Simulation summary

According to DFT-HSE06, Cr2MnO4 in F-43m ((001) in-plane biaxial strain of +2%) has a theoretical electronic band gap of 3.7 eV. Experiment gives unstrained Cr2MnO4 (Fd-3m) a band gap of 2.5 eV (single crystal, 10 K, optical conductivity onset from reflectivity).
According to DFT-r2SCAN, Ta2WC3 in C2/m (at 10 GPa) has a DOS within ~0.4 eV of E_F of 0.340 states/eV per atom.
At the DFT-r2SCAN level, SnCo3Nb3GeSi2 in Pm shows a formation energy from the elements of -0.2 eV atom⁻¹.
At the DFT-PBE level, InCuPt2 in P4/mmm (under uniaxial strain of +2% in the [100] direction) shows a mean atomic volume of 16 A^3/atom.
At the AM05 level, MnP-type CrP in Pnma ((100) in-plane biaxial strain of -4.5%) shows a DOS within ~0.2 eV of E_F of 0.798 states/eV per atom.
According to HSE03, ZnMg2O3 in P-3m1 has a theoretical electronic band gap of 4.6 eV.
According to DFT (LDA), CrN in I4/mmm ((001) in-plane biaxial strain of +2.4%, no out-of-plane cell relaxation) has a net magnetic moment μ of 0.0 μB per atom.
According to DFT-PBE, chalcopyrite AlAgSe2 in I-42d has a theoretical electronic band gap of 1.1 eV. Measurements on it find a band gap of 2.55 eV (chalcopyrite).